DFT results

When Ca2N2Sn (C2/m) is calculated with r²SCAN, the cell volume per atom is 17 Å3/atom. We ran r²SCAN+D3(BJ) on Mo2S3Se3Ta (Cm) and found that its cell volume per atom is 20 Å3/atom. When Al6MoO12 (R-3) is calculated with PET-OMat-S (machine-learned potential), the cell volume per atom is 9 Å3/atom. When MnNi2 (Pnma) is calculated with PBEsol, the cell volume per atom is 11 Å3/atom. When CsCl-type AlFe (uniaxial strain ε = -2% along [110]) is calculated with PBEsol, the cell volume per atom is 11 Å3/atom. As measured, unstrained AlFe (Pm-3m) has a volume of 12.32 Å³/atom (diffraction). When Ge2IrNb2 (P4/mbm) is calculated with MACE-MPA-0 (machine-learned potential), the cell volume per atom is 16 Å3/atom. When SbGaS2Se (Cm) is calculated with LDA (remark: doubtful: it relaxed to a cell whose proportions differ from the given one's by over 8%), the cell volume per atom is 26 Å3/atom. We ran PBEsol on ordered GaP0.375Sb0.625 (P3m1) and found that its cell volume per atom is 25 Å3/atom. We ran HSE06 on La6O6PSb (Cm) and found that its cell volume per atom is 21 Å3/atom. We ran r²SCAN+D3(BJ) on LuHBrI (P-3m1) and found that its cell volume per atom is 23 Å3/atom. We ran MS-PBEl on Ba2ZrSTe2Se (Immm) and found that its cell volume per atom is 34 Å3/atom. When Nb3S5Se3Sn (P3m1) (under 0.5 GPa) is calculated with rev-vdW-DF2, the cell volume per atom is 21 Å3/atom.